SevenNet-l3i5 (machine-learned potential) run on orthorhombic aluminum hafnium titanium oxide (Al4HfTiO10) [Amm2] finished: enthalpy of formation = -3.1 eV/atom
HSE06 run on orthorhombic AgLaPbSeTe2 [Cmcm] finished: calculated min. direct gap = 1.766 eV
HSE06 run on monoclinic mercury lead tin telluride (HgPbSn2Te4) [P2/m] (remark: doubtful) finished: density of states N(E) averaged over approximately EF ± 0.2 eV = 0.216 states/eV per atom
HSE06 run on orthorhombic CrB4 (chromium tetraboride) [Immm], -0.8% uniaxial strain along [100] finished: density of states N(E) averaged over approximately EF ± 0.2 eV = 0.061 states/eV per atom, E_strain = 0.705 meV/atom, applied uniaxial stress (σ > 0 for tension) = -4.072 GPa
HSE06 run on monoclinic strontium gallium oxide (SrGa4O7) [C2/c] finished: unit-cell edge length a = 13.51 Å, lattice constant b = 9.237 Å, lattice parameter c = 5.719 Å, density = 4.628 g/cm³, mean nearest-neighbor separation = 1.879 Å, β (conventional cell) = 105.8 ° [expt.: a = 13.462, b = 9.22, c = 5.708 Å (powder XRD, on the paper's own axes)]
PBEsol run on 6H-silicon carbide, -1% biaxial strain in the (10-10) plane finished: E_strain = 3.593 meV/atom, average in-plane stress (σxx + σyy)/2 (tensile > 0) = -5.654 GPa
optB88-vdW run on Ba2SeH2 [P-3m1] finished: average volume per atom = 27 Å3/atom
r2SCAN+rVV10 run on trigonal hafnium cobalt platinum germanide (Hf2CoPtGe2) [P3m1] finished: average volume per atom = 16 Å3/atom
HSE06 run on hexagonal intermetallic Mg6AgGa2 [P-62m] finished: calculated energy band gap = 0.0 eV
r²SCAN run on orthorhombic magnesium zirconium titanium oxide (MgZrTiO5) [Cmc21] finished: lowest ω_opt(Γ) (< 0 if imaginary) = 96.29 cm⁻¹, average high-frequency dielectric constant = 4.155, direction-averaged n(0) = 2.038
HISS run on Ru2Si [I4/mmm], on the lattice of Pt2Si finished: density of states N(E) averaged over approximately EF ± 0.2 eV = 0.813 states/eV per atom, avg. Fermi velocity vF = 5.835 10⁵ m/s
HSE06 run on rhombohedral lead mercury zinc telluride (PbHg3ZnTe5) [R3m] finished: electron effective mass m* = 0.12 m₀